revPBE run on antifluorite disodium oxide finished: calculated electronic band gap = 1.9 eV
PBE run on CsCl-type CsAu (Pm-3m) finished: lattice parameter along the a axis = 4.373 Å [measured: a = 4.262 Å (diffraction)]
PBE run on cubic Tl3TaS4 (thallium tantalum sulfide) (I-43m) finished: formation energy per atom = -0.7 eV per atom
PBE run on thenardite (sodium sulphate) (Fddd) finished: static relative permittivity = 6 [measured: static permittivity 7.9 (298 K)]